FeNi2Pt8 (space group C2/m) | r²SCAN | average atomic basin volume of iron from Bader analysis 9.4 Å^3 | average atomic basin volume of nickel from Bader analysis 10.1 Å^3 | average atomic basin volume of platinum from Bader analysis 16.0 Å^3
Co4RhTa (space group #216) | r²SCAN | elastic tensor component C11 327 GPa | elastic tensor component C12 183 GPa | elastic tensor component C44 80.4 GPa
Ta4Ti4W3 (space group #12) | r²SCAN | PDOS(EF) of titanium 3d orbitals per eV per atom of Ti 1.06 | PDOS(EF) of tantalum 5d orbitals per eV per atom of Ta 0.69 | PDOS(EF) of tungsten 5d orbitals per eV per atom of W 0.38
ScTaCoRu (space group F-43m) | r²SCAN | density of states at the Fermi level 0.33 per eV per atom
C6H16Cl2GeN8 (space group C2/c) | r2SCAN+rVV10 | ⟨q_Bader⟩(Ge) 2.06 e | ⟨q_Bader⟩(C) 0.27 e | ⟨q_Bader⟩(N) -0.44 e | ⟨q_Bader⟩(H) 0.07 e | ⟨q_Bader⟩(Cl) -0.61 e
AgIn2Y2 (space group #38) | r²SCAN | average interband dielectric loss factor ε″ over the 800–2500 nm band 27
Cl2FrH (space group #71) | r2SCAN+rVV10 | n(H 1s) per atom summed over filled states 0.5 | occupied H 1s band center relative to the valence band maximum -4.39 eV | n(Cl 3p) per atom summed over filled states 5.6 | occupied Cl 3p band center relative to the valence band maximum -0.68 eV
Cl5Fr2P (space group #107) | r2SCAN+rVV10 | effective mass of electrons in the (001) plane 0.98 m₀ | c-axis electron effective mass 1.1 m₀
As4Ba2CaIn2 (space group #12) | r2SCAN+rVV10 | nearest-neighbour In–As distance 2.57 Å | nearest-neighbour Ca–As distance 3.01 Å | nearest-neighbour Ba–As distance 3.38 Å
CoGaSn (space group C2/m) | r²SCAN | average atomic basin volume of cobalt from Bader analysis 13.8 Å^3 | average atomic basin volume of gallium from Bader analysis 15.8 Å^3 | average atomic basin volume of tin from Bader analysis 19.1 Å^3
Cl2Cs2MnO6V2 (space group #35) | r2SCAN+U | TN 24 K | magnetic ordering temperature in the mean-field approximation 59 K | paramagnetic Curie–Weiss temperature -61 K | total magnon bandwidth W_mag 6.1 meV | maximum magnon velocity 3.9 km s⁻¹
C22H16N6O10Zn (space group #2) | r2SCAN+SOC | r²SCAN bandgap including SOC 2.25 eV
CaCo4LaP4 (space group #123) | r²SCAN | nearest-neighbour Co–P distance 2.21 Å | nearest-neighbour Ca–P distance 3.00 Å | nearest-neighbour La–P distance 3.16 Å
Rb3Ce2ThS6 (space group C2/m) | r2SCAN+rVV10 | PDOS(EF) of cerium 5d orbitals per eV per atom of Ce 0.81 | PDOS(EF) of cerium 4f orbitals per eV per atom of Ce 1.93 | PDOS(EF) of thorium 6d orbitals per eV per atom of Th 0.80 | PDOS(EF) of thorium 5f orbitals per eV per atom of Th 0.25 | PDOS(EF) of sulfur 3p orbitals per eV per atom of S 0.046
BiF7Tl4 (space group #12) | r2SCAN+SOC | spin splitting of the valence band 0.00 meV | coefficient α of the SOC-induced valence-band spin splitting 0.00 eV Å | spin-orbit-induced spin splitting in the conduction band 0.00 meV | linear spin-splitting coefficient of the conduction band 0.00 eV Å
Cl6Fr2GdK (space group #225) | r2SCAN+rVV10 | width of the fully spin-polarized energy window below the VBM 0.00 eV | fully spin-polarised energy range at the bottom of the conduction band 0.97 eV
Au2BiCa2 (space group #127) | r2SCAN+rVV10 | magnitude of e²qQ/h at the Bi site 87.6 MHz | highest ν_NQR(Bi) 14.6 MHz
BiCu3S3 (space group P212121) | r²SCAN | E_f -0.29 eV per atom [experiment: formation enthalpy -210 kJ/mol (at 298 K, by electromotive force measurements)]
LaCo2Zn (space group R3m) | r²SCAN | real relative permittivity (n² − k²) at 633 nm -0.59 | Im(ε) at 633 nm 21
C4H4CaO6 (space group #15) | r2SCAN+rVV10 | nearest-neighbour H–O distance 0.99 Å | nearest-neighbour H–C distance 1.09 Å | nearest-neighbour C–O distance 1.25 Å | nearest-neighbour Ca–O distance 2.37 Å
CaCo4Ga8 (space group #139) | r²SCAN | magnitude of e²qQ/h at the Co site 18.4 MHz | highest ν_NQR(Co) 3.93 MHz
H4RaZn (space group #62) | r2SCAN+SOC | spin splitting of the valence band 0.00 meV | coefficient α of the SOC-induced valence-band spin splitting 0.00 eV Å | spin-orbit-induced spin splitting in the conduction band 0.00 meV | linear spin-splitting coefficient of the conduction band 0.00 eV Å
Sr2Ca2Mn3TiO12 (space group Pm) | r2SCAN+U | separation of the two highest valence bands in the VBM spin channel 0.00 eV
Ag2Ga2S3Se (space group #5) | r²SCAN | electron effective mass m* 0.17 m₀